{"compound": "Al2TaPO8", "space_group": "P2", "method": "PBEsol", "mean atomic volume [Å³ per atom]": 9.0}
{"compound": "NbO₄V", "space_group": "Cmmm, #65", "method": "MACE-MPA-0 (machine-learned potential)", "mean atomic volume [Å³ per atom]": 11.6}
{"compound": "AuNi", "space_group": "P6̄m2, #187", "method": "PBE", "mean atomic volume [Å³ per atom]": 14.9}
{"compound": "As₂GeS₂Te₂", "space_group": "Imm2, #44", "system": "3 GPa", "method": "r²SCAN", "mean atomic volume [Å³ per atom]": 23.6}
{"compound": "Ge₃Si₇Sn₂", "space_group": "P3m1, #156", "method": "SevenNet-0 (machine-learned potential)", "mean atomic volume [Å³ per atom]": 23.3}
{"compound": "ordered PtSn₀.₅Si₀.₅", "space_group": "Pmn2₁, #31", "method": "PBEsol", "mean atomic volume [Å³ per atom]": 17.0}
{"compound": "YGe2SbTe5", "space_group": "P3m1", "system": "+2.4% uniaxial strain along [0001]", "method": "LDA", "mean atomic volume [Å³ per atom]": 28.6}
{"compound": "H₆LaNd", "space_group": "R3̄m, #166", "system": "under biaxial strain of -0.75% in the (0001) plane", "method": "LDA", "mean atomic volume [Å³ per atom]": 9.5}
{"compound": "Li6F5Br", "space_group": "P2/m", "system": "at 6 GPa", "method": "PET-OMAD-S (machine-learned potential)", "mean atomic volume [Å³ per atom]": 9.6}
{"compound": "AlB5Sb6", "space_group": "Amm2", "method": "PBE+D3(BJ)", "mean atomic volume [Å³ per atom]": 23.0}
{"compound": "CdGeIn₂O₆", "space_group": "P6̄m2, #187", "system": "7.5 GPa", "method": "MACE-MPA-0 (machine-learned potential)", "mean atomic volume [Å³ per atom]": 12.8}
{"compound": "CoCu₃Ni₂Sn₂", "space_group": "Pm, #6", "method": "r²SCAN", "mean atomic volume [Å³ per atom]": 13.1}
{"compound": "palladium (Pd)", "space_group": "Fm3̄m, #225", "experiment": "volume = 14.71 Å³/atom (diffraction)", "method": "PBE", "mean atomic volume [Å³ per atom]": 15.3}
{"compound": "rhombohedral aluminum carbide", "space_group": "R3̄m, #166", "system": "under biaxial strain of +4.5% in the (0001) plane", "experiment": "unstrained Al4C3 (R-3m): volume = 11.42 Å³/atom (diffraction)", "method": "PET-MAD-S 1.6+D3(BJ) (machine-learned potential)", "mean atomic volume [Å³ per atom]": 12.3}
{"compound": "body-centered cubic thallium", "experiment": "volume = 29.25 Å³/atom (diffraction)", "method": "CHGNet 0.3.0 (machine-learned potential)", "mean atomic volume [Å³ per atom]": 31.4}
{"compound": "cubic CsPbCl3", "space_group": "Pm-3m", "experiment": "volume = 35.22 Å³/atom (diffraction)", "method": "PBE", "mean atomic volume [Å³ per atom]": 37.6}
{"compound": "orthorhombic perovskite barium titanate", "experiment": "volume = 12.87 Å³/atom (diffraction)", "method": "PBE", "mean atomic volume [Å³ per atom]": 13.4}
{"compound": "O₃ScY", "space_group": "P6₃/mmc, #194", "method": "PET-OMat-S+D3(BJ) (machine-learned potential)", "mean atomic volume [Å³ per atom]": 14.0}
{"compound": "Cd3SSeTe", "space_group": "Imm2", "system": "+1% biaxial strain in the (001) plane", "method": "PBE", "mean atomic volume [Å³ per atom]": 30.7}
{"compound": "HfPtSi2", "space_group": "Pmn21", "system": "-3% biaxial strain in the (100) plane", "method": "PET-OMat-S (machine-learned potential)", "mean atomic volume [Å³ per atom]": 15.3}
{"compound": "InGaSb2", "space_group": "Cm", "system": "P1 order", "method": "PBEsol", "mean atomic volume [Å³ per atom]": 31.5}
{"compound": "Fe₅Pt₃", "space_group": "Im3̄m, #229", "method": "PBE", "mean atomic volume [Å³ per atom]": 13.8}
{"compound": "W3ReO12", "space_group": "P4/mmm", "method": "SevenNet-l3i5 (machine-learned potential)", "mean atomic volume [Å³ per atom]": 14.2}
{"compound": "ordered AlP₀.₄As₀.₆", "space_group": "R3m, #160", "method": "GFN1-xTB (tight binding)", "mean atomic volume [Å³ per atom]": 21.5}
{"compound": "ordered Sn₀.₀₆₂₅Ge₀.₀₆₂₅Si₀.₈₇₅", "space_group": "P4̄2m, #111", "method": "LDA", "mean atomic volume [Å³ per atom]": 20.6}
{"compound": "TiTaSiGe", "space_group": "Pmmm", "method": "PET-OMat-S (machine-learned potential)", "mean atomic volume [Å³ per atom]": 16.0}
{"compound": "KLaO₄Zr", "space_group": "P4/nmm, #129", "method": "PBEsol", "mean atomic volume [Å³ per atom]": 15.7}
{"compound": "silicon carbide (SiC)", "space_group": "P6₃/mmc, #194", "experiment": "SiC (R3m): volume = 10.33 Å³/atom (diffraction)", "method": "GFN1-xTB (tight binding)", "mean atomic volume [Å³ per atom]": 9.6}
{"compound": "C₆Ni", "space_group": "P6/mmm, #191", "method": "GFN1-xTB (tight binding)", "mean atomic volume [Å³ per atom]": 8.6}
{"compound": "GePdPtSi", "space_group": "Pm, #6", "system": "under biaxial strain of -3% in the (100) plane", "method": "PET-MAD-S 1.6 (machine-learned potential)", "mean atomic volume [Å³ per atom]": 15.2}
{"compound": "α-Al2S3", "space_group": "P61", "system": "+1% biaxial strain in the (0001) plane", "method": "PET-MAD-S 1.6 (machine-learned potential)", "mean atomic volume [Å³ per atom]": 21.6}
{"compound": "AlSb", "space_group": "F-43m", "experiment": "volume = 28.86 Å³/atom (diffraction)", "method": "PBE+D3(BJ)", "mean atomic volume [Å³ per atom]": 29.2}